Experiment gives BaYMn2O5 (P4/nmm) an ordered moment of 3.91 μB (for Mn, powder neutron diffraction). According to PBE+U, BaYMn2O5 (P4/nmm) has a largest spin moment on one atom of 4.380 μB. At the DFT-PBE level, Y₂Ni₃Si₅ (No. 72) shows a largest spin moment on one atom of 0.000 μB. According to DFT-PBE, HgMnTe₂ (No. 115) has a largest spin moment on one atom of 4.093 μB. At the DFT-PBE level, VCo₂Ni (No. 166) shows a largest spin moment on one atom of 0.410 μB. When unstrained Mn2V2O7 (alpha, triclinic, P-1) is measured, the ordered moment is 5.19 μB (single crystal, for Mn, 4 K, single-crystal neutron diffraction refinement). At the DFT-PBE level, β-Mn2V2O7 (C2/m) (-1.5% uniaxial strain along [100]) shows a largest spin moment on one atom of 4.211 μB, an energy relative to the unstrained cell of 0.843 meV/atom and a uniaxial stress, positive in tension of -1.333 GPa. At the DFT-PBE level, BaCr₂Zn₉ (No. 191) shows a largest spin moment on one atom of 3.290 μB. Experiment gives MnS2 (pyrite, Pa-3) an ordered moment of 5 μB (for Mn). At the DFT-PBEsol level, MnS₂ (manganese disulphide) (No. 58) shows a largest spin moment on one atom of 1.058 μB. According to DFT-PBE, ScFeTa₂O₈ (No. 44) (on the lattice of ScAlTa2O8) has a largest spin moment on one atom of 4.003 μB.